Within HSE, Pb11GdSbTe17 (P1) is found to have a calculated Eg of 0.9 eV.
TaV2Ge2C2 (P-3m1) was studied in GGA-PBEsol, where its net magnetization equals 0.0 μB per atom.
Within r²SCAN, hexagonal HfB2 is found to have a mean atomic volume of 10 Å³/atom. Experimentally, HfB2 (P6/mmm) has a volume of 9.90 Å³/atom (diffraction).
Within r²SCAN, Rb3BO3 (P21/c) is found to have a bulk modulus of 29 GPa.
NaPbBi7Si6O24 (P3) was studied in r²SCAN, where its mean atomic volume equals 14 Å³/atom.
Within r2SCANh, Sc6WN8 (Fm-3m) is found to have an E_form of -1.8 eV per atom.
Within r2SCAN+rVV10, NaBiS2 (C2/m) is found to have an E_form of -0.9 eV per atom.
ScV2C2 (R-3m) was studied in r²SCAN, where its net magnetization equals 0.0 μB per atom.
Y3AlO6 (R-3) was studied in r2SCANh, where its mean atomic volume equals 13 Å³/atom.
Within r²SCAN, ZrNbS3 (P21/m) is found to have a G-modulus of 46 GPa and an E of 116 GPa.
NaCaSb (F-43m) was studied in G0W0 with the Bethe-Salpeter equation (from r2SCAN), where its G0W0-BSE energy of the first direct exciton equals 2.75 eV.
Ti6N5 (C2/m) was studied in GGA-PBEsol, where its G-modulus equals 163 GPa and its E equals 402 GPa.
Within r2SCAN+rVV10, the (001) surface of Li3B2N2 (Immm) is found to have a work function of 3.0 eV.
Within HSE, K2BaHgTe2 (P-3m1) is found to have a calculated Eg^dir of 1.81 eV.
Within r²SCAN, NdSmAl2O6 (R32) is found to have a bulk modulus of 209 GPa.
Ta15V2In2 (P4/mmm) was studied in r²SCAN (remark: the magnetic order is undecided), where its net magnetization equals 0.0 μB per atom.
Within HSE, monoclinic InGaO3 (C2/m) is found to have a calculated Eg^dir of 3.49 eV and a calculated band-gap energy (incl. SOC) of 3.44 eV. Experimentally, InGaO3 (C2/m) has a band gap of 3.3 eV (β-Ga2O3 type, approximate).
Within r²SCAN, Nb14CoB30 (P6/mmm) is found to have a bulk modulus of 289 GPa.
Rb2Ba3Sr8Te12 (R-3m) was studied in vdW-DF-cx, where its E_form equals -1.7 eV per atom.
Mg2V2O7 (C2/m) was studied in r²SCAN, where its mean atomic volume equals 12 Å³/atom. In the lab, Mg2V2O7 (P-1) shows a volume of 12.13 Å³/atom (diffraction).
CaMg3Be4Si8P16 (P1) was studied in LAK, where its E_form equals -0.4 eV per atom.
Nb5S8 (P312) was studied in r2SCAN+rVV10, where its crystallographic density Dx equals 4.98 g/cm3, its energy above the convex hull of competing phases equals 12 meV per atom, its E_coh equals 5.83 eV per atom and its DOS(EF) equals 0.28 per eV per atom.
The (0001) surface of CsLaO2 (R-3m) was studied in r2SCAN+rVV10 (remark: may be polar), where its surface energy σ equals 1.5 J m-2.
Be5Si3P6Te2 (I-43m) was studied in HSE, where its calculated Eg equals 1.7 eV.